Calculated properties

## WMoSeTe3 (P3m1), Cl substituting for Se, 1 in 4
rev-vdW-DF2 results
cell parameter a: 3.480 Å
cell parameter along the c axis: 13.78 Å
average distance from the dopant site to its 3 nearest neighbors: 2.546 Å
relative variation of the volume per atom: -0.064 %

## ZnLaSbO (P4/nmm, No. 129), substitutional fluorine impurity at the oxygen site, 1 in 8
GGA-PBE results
cell parameter a: 4.292 Å
cell parameter along the c axis: 9.370 Å
average distance from the dopant site to its 4 nearest neighbors: 2.555 Å
relative variation of the volume per atom: -0.761 %

## rock-salt SnAs (Fm-3m, No. 225), substitutional antimony impurity at the arsenic site, 6.25% Sb
r²SCAN results
cell parameter a: 5.779 Å
average distance from the dopant site to its 6 nearest neighbors: 2.973 Å
relative variation of the volume per atom: 1.487 %

## TaNbC2 (P-6)
GGA-PBEsol results
cell parameter a: 5.239 Å
cell parameter along the c axis: 6.006 Å

## Na2KAsO4 (I-42m, No. 121)
r²SCAN results
cell parameter a: 5.728 Å
cell parameter along the c axis: 7.247 Å

## HfZn2O4 (I41/amd, No. 141), substitutional nitrogen impurity at the oxygen site, 1 in 16
GGA-PBEsol results
cell parameter a: 6.110 Å
cell parameter along the c axis: 8.677 Å
average distance from the dopant site to its 4 nearest neighbors: 2.042 Å
relative variation of the volume per atom: 0.132 %

## stannite SnCdCu2S4
r²SCAN results
cell parameter a: 5.584 Å
cell parameter along the c axis: 10.88 Å
measured: a = 5.586 Å (298 K)

## B27 TiSi
GGA-PBE results
cell parameter a: 6.532 Å
length of lattice vector b: 3.647 Å
cell parameter along the c axis: 5.006 Å
measured: a = 6.55, b = 3.64, c = 4.99 Å (published cell of synthetic TiSi, on the paper's own axes)

## tetragonal SrSnO3 (I4/mcm)
GGA-PBE results
cell parameter a: 5.734 Å
cell parameter along the c axis: 8.336 Å
mass per unit volume: 6.163 g cm⁻³
mean nearest-neighbour (NN) spacing: 2.186 Å
average distance from Sr to its 8 nearest neighbors: 2.737 Å
measured: SrSnO3 (orthorhombic, Pnma): density 6.56 g/cm³ (powder, X-ray density)

## Mo2Sn2S7Se (Pm, No. 6)
PBE+D3(BJ) results
cell parameter a: 6.581 Å
length of lattice vector b: 3.399 Å
cell parameter along the c axis: 10.83 Å

## FeOCl (Pmmn, No. 59)
rVV10 results
remark: not the ground state
cell parameter a: 3.319 Å
length of lattice vector b: 3.725 Å
cell parameter along the c axis: 7.797 Å
mass per unit volume: 3.697 g cm⁻³
mean nearest-neighbour (NN) spacing: 2.059 Å
average spacing between adjacent layers: 7.797 Å
measured: a = 3.79 Å (on the paper's own axes), density 3.606 g/cm³ (single crystal, X-ray density)

## ZrTiO4 (Pmc21)
GGA-PBEsol results
cell parameter a: 3.854 Å
length of lattice vector b: 9.362 Å
cell parameter along the c axis: 6.125 Å

## Ga2PAs (Pm)
r²SCAN results
cell parameter a: 6.810 Å
length of lattice vector b: 3.931 Å
cell parameter along the c axis: 9.617 Å

## Li2Si (R-3m), Ag substituting for Li (13-fold site), 25% Ag
r²SCAN results
cell parameter a: 4.345 Å
cell parameter along the c axis: 18.48 Å
average distance from the dopant site to its 13 nearest neighbors: 2.852 Å
relative variation of the volume per atom: 0.687 %

## MoS2, substitutional chlorine impurity at the sulfur site in a sheet, 1 in 24
r²SCAN results
cell parameter a: 3.198 Å
height difference Δz between the highest and lowest atoms: 3.194 Å
average distance from the dopant site to its 3 nearest neighbors: 2.503 Å
relative change in area per atom: 0.924 %

## CsCl-type AuMg, substitutional zinc impurity at the gold site, 1 in 16
r²SCAN results
cell parameter a: 3.266 Å
average distance from the dopant site to its 8 nearest neighbors: 2.859 Å
relative variation of the volume per atom: -0.030 %

## Hf2S3Se (P3m1, No. 156), substitutional lutetium impurity at the hafnium site (next to 6 S), 1 in 8
r2SCAN+D3(BJ) results
cell parameter a: 3.682 Å
cell parameter along the c axis: 11.73 Å
average distance from the dopant site to its 6 nearest neighbors: 2.629 Å
relative variation of the volume per atom: -0.427 %

## Nb2AlC MAX phase (P63/mmc)
r²SCAN results
cell parameter a: 3.103 Å
cell parameter along the c axis: 13.95 Å
measured: a = 3.103, c = 13.83 Å

## nickeline (NiAs) (P63/mmc)
GGA-PBE results
cell parameter a: 3.648 Å
cell parameter along the c axis: 5.050 Å
mass per unit volume: 7.626 g cm⁻³
mean nearest-neighbour (NN) spacing: 2.455 Å
min. internuclear distance: 2.455 Å
measured: a = 3.6, c = 5.01 Å (NiAs type), density 7.5 g/cm³ (niccolite)

## Ti2N2O (Cmc21)
r²SCAN results
cell parameter a: 10.06 Å
length of lattice vector b: 6.018 Å
cell parameter along the c axis: 5.424 Å

## Mo2W (Fmmm, No. 69)
r²SCAN results
cell parameter a: 3.161 Å
length of lattice vector b: 4.475 Å
cell parameter along the c axis: 13.40 Å
mass per unit volume: 13.17 g cm⁻³
mean nearest-neighbour (NN) spacing: 2.735 Å
min. internuclear distance: 2.733 Å

## ZrGa2-type Al2Ti
GGA-PBEsol results
cell parameter a: 3.901 Å
length of lattice vector b: 12.06 Å
cell parameter along the c axis: 3.973 Å
measured: a = 3.959, b = 12.094 Å (diffraction, on the paper's own axes)

## Al4P3Sb (R3m), Zn substituting for Al (site 4 of 4), 1 in 16
GGA-PBEsol results
cell parameter a: 3.947 Å
cell parameter along the c axis: 39.56 Å
average distance from the dopant site to its 4 nearest neighbors: 2.372 Å
relative variation of the volume per atom: -0.665 %

## AuPd (R-3m, No. 166), under +0.75% of biaxial strain in the (0001) plane ({111} on the underlying cubic axes)
GGA-PBEsol results
cell parameter a: 2.839 Å
cell parameter along the c axis: 13.62 Å